- Hf2GaBi3 [P-4m2], -4.5% biaxial strain in the (001) plane: PET-MAD-S 1.6 (machine-learned potential) volume 22.8 Å³ per atom
- K3Br2ClF6 [#12]: DFT (r2SCAN) volume 22.1 Å³ per atom
- tantalum(IV) sulfide [#166], uniaxial strain ε = -0.8% along [1-100]: r²SCAN+D3(BJ) volume 19.6 Å³ per atom [experiment: unstrained TaS2 (Fmm2): volume = 35.06 Å³/atom (diffraction)]
- CuTi5 [#65]: DFT (r2SCAN) volume 16.1 Å³ per atom
- InScSe2 [#38]: hybrid DFT (HSE06) volume 22.8 Å³ per atom
- Pd2InAu [#99]: DFT-PBEsol volume 16.6 Å³ per atom
- Ag3Sb [#59]: MACE-MPA-0 (machine-learned potential) volume 20.1 Å³ per atom [experiment: volume = 19.03 Å³/atom (diffraction)]
- Sn7Ge6Pb2Si [Pm]: DFT (LDA) volume 28.2 Å³ per atom
- SnGe2Se6 [C2/c]: MACE-MPA-0+D3(BJ) (machine-learned potential) volume 27.1 Å³ per atom
- Ag3Ni2Rh [#123]: r²SCAN+rVV10 volume 14.2 Å³ per atom
- InGa5P3Bi3 [#156]: PET-OMat-S (machine-learned potential) volume 27.8 Å³ per atom
- RuTi2Mg3 [#123]: TM volume 18.2 Å³ per atom
- W2ScNaO8 [#82]: hybrid DFT (HSE06) volume 11.7 Å³ per atom
- MgCa3C4N8 [#166]: DFT (r2SCAN) volume 13.5 Å³ per atom
- ScZrIr2 [P4/mmm]: DFT (LDA) volume 16.4 Å³ per atom
- NbInNa2O4 [#121]: hybrid DFT (HSE06) (remark: doubtful: it relaxed to a cell whose proportions differ from the given one's by over 8%) volume 17.1 Å³ per atom
- Sr4AsBiO [#107]: r²SCAN+D3(BJ)-ATM volume 29.5 Å³ per atom
- ordered TiPtGe0.5Si0.5 [#160]: DFT (LDA) volume 16.5 Å³ per atom
- InAl3P3As [Pmm2], at 3 GPa: DFT-PBEsol volume 21.4 Å³ per atom
- Ru2Mo [#63]: HISS+SOC volume 13.8 Å³ per atom
- Tl2ZnSe4 [#121]: DFT (r2SCAN) volume 28.7 Å³ per atom
- CuAg3Si2Se6 [P1]: DFT-PBEsol volume 22.9 Å³ per atom
- ZnHg2Se3 [#156], under 2 GPa: hybrid DFT (HSE06) volume 26.3 Å³ per atom
- ordered CdS0.75Te0.25 [#115]: DFT-PBEsol volume 26.8 Å³ per atom